DFT results

formula, space group, case, method, V/N [A^3/atom], expt.
In4NPAs2, R3m, -, GFN1-xTB (tight binding), 24.6, -
zinc-blende tin monocarbide, -, -, r2SCAN meta-GGA, 16.1, -
alpha-caesium lead bromide, -, pressurized to 2 GPa, PBE+D3(BJ), 38.2, CsPbBr3 (Pm-3m) at ambient pressure: volume 40.45 Å³/atom (diffraction)
CrF2 (chromous fluoride), "P21/c, No. 14", uniaxial strain ∥ [100]: +1.5%, r2SCAN meta-GGA, 13.0, unstrained CrF2 (P21/c): volume 12.96 Å³/atom (diffraction)
AuCuSn8, C222, +1.6% uniaxial strain along [010], vdW-DF-cx, 25.1, -
AgI, Fm-3m, -, revPBE+D3(BJ), 26.8, AgI (P6mm): volume 34.45 Å³/atom (diffraction)
Y3GaP4, "Pm-3m, No. 221", -, r2SCAN meta-GGA, 22.1, -
Li16Ta2N8O, "R-3, No. 148", -, DFT (PBEsol), 9.7, -
CoPdPbBi, "Amm2, No. 38", -, DFT (PBE), 20.6, -
CuZn2GaSe4, "R3m, No. 160", (0001) in-plane biaxial strain of +1%, r2SCAN meta-GGA, 23.0, -
TaW2Mo, "P2/m, No. 10", (001) in-plane biaxial strain of +1.5%, DFT (PBEsol), 16.3, -
Sr2MnMoO6, Fm-3m, at 4.5 GPa, PET-OMat-S (machine-learned potential), 12.8, Sr2MnMoO6 (P21/c) at ambient pressure: volume 12.81 Å³/atom (diffraction)